Computed values

At the hybrid DFT (HSE06) level, Na2NiGaF7 in Imma shows a calculated smallest valence-to-conduction band separation at the same k-point of 5.91 eV.
At the hybrid DFT (HSE06) level, C10H14AgNO6S in P21 shows a calculated smallest valence-to-conduction band separation at the same k-point of 3.17 eV and a calculated Eg^SOC of 3.16 eV.
According to hybrid DFT (HSE06), NiSb2O6 in P321 has a calculated smallest valence-to-conduction band separation at the same k-point of 1.80 eV and a calculated Eg^SOC of 1.80 eV. Experiment gives NiSb2O6 (tetragonal trirutile, P42/mnm) a band gap of 3.2 eV (powder, nanostructure, UV-vis absorption).
According to hybrid DFT (HSE06), GdCa2SbO6 in Pc has a calculated smallest valence-to-conduction band separation at the same k-point of 5.93 eV and a calculated Eg^SOC of 5.71 eV. In experiments on GdCa2SbO6 (monoclinic double perovskite, P21/c), the optical gap is 4.7 eV (powder, diffuse reflectance).